Calculated properties

## tetragonal Cr₃FeAl₄ (space group P4/mmm)
WC results
remark: not the ground state
theoretical band gap E_g: 0.00 eV

## monoclinic BaTi₂O₅ (space group C2/m), [100], [010] shear strain component = +3.38%
PBEsol results
remark: doubtful: the cells may differ in a second way, such as a distortion that only some of them made, so their differences needn't come from the stated change
theoretical band gap E_g: 1.84 eV
expt.: unstrained BaTi2O5 (C2): band gap = 3.4 eV (single crystal, optical absorption edge)

## cubic ZrCo₄Cu (space group F-43m), moments at tetrahedral angles
HSE06 results
theoretical band gap E_g: 0.00 eV

## tetragonal Pt₂Ni₂GeSi (space group P4mm)
HSE06 results
theoretical band gap E_g: 0.00 eV

## triclinic Cu₂In₂SSe₃ (space group P1)
HSEsol results
theoretical band gap E_g: 0.76 eV
expt.: CuInS0.5Se1.5 (alloy, I-42d): band gap = 1.0 eV (film, spray pyrolysis)

## orthorhombic Rh₃Pt₄ (space group Immm)
optB88-vdW results
theoretical band gap E_g: 0.00 eV

## monoclinic SiO₂ (space group P2₁/c), (100) plane strained biaxially by -1.5%
DD-RSH-CAM results
theoretical band gap E_g: 10.96 eV
expt.: unstrained SiO2 (amorphous, fused silica): band gap = 9.0 eV (298 K)

## monoclinic C₂H₈FN₄O₄P (space group Cc), at 3 GPa
DSH results
theoretical band gap E_g: 9.02 eV

## tetragonal Li₃PO₄ (space group I-42m)
HSE06 results
theoretical band gap E_g: 8.00 eV
expt.: Li3PO4 (γ, Pnma): band gap = 8.0 eV (single crystal)

## tetragonal Ru₂NiAl₂ (space group I4mm), uniaxially strained by -1.2% along [001]
vdW-DF3-opt2 results
theoretical band gap E_g: 0.00 eV

## orthorhombic ZrTa₂C (space group Cmmm)
SCAN results
theoretical band gap E_g: 0.00 eV

## rhombohedral Mg₄ZnS₅ (space group R3m)
HSE06 results
theoretical band gap E_g: 3.93 eV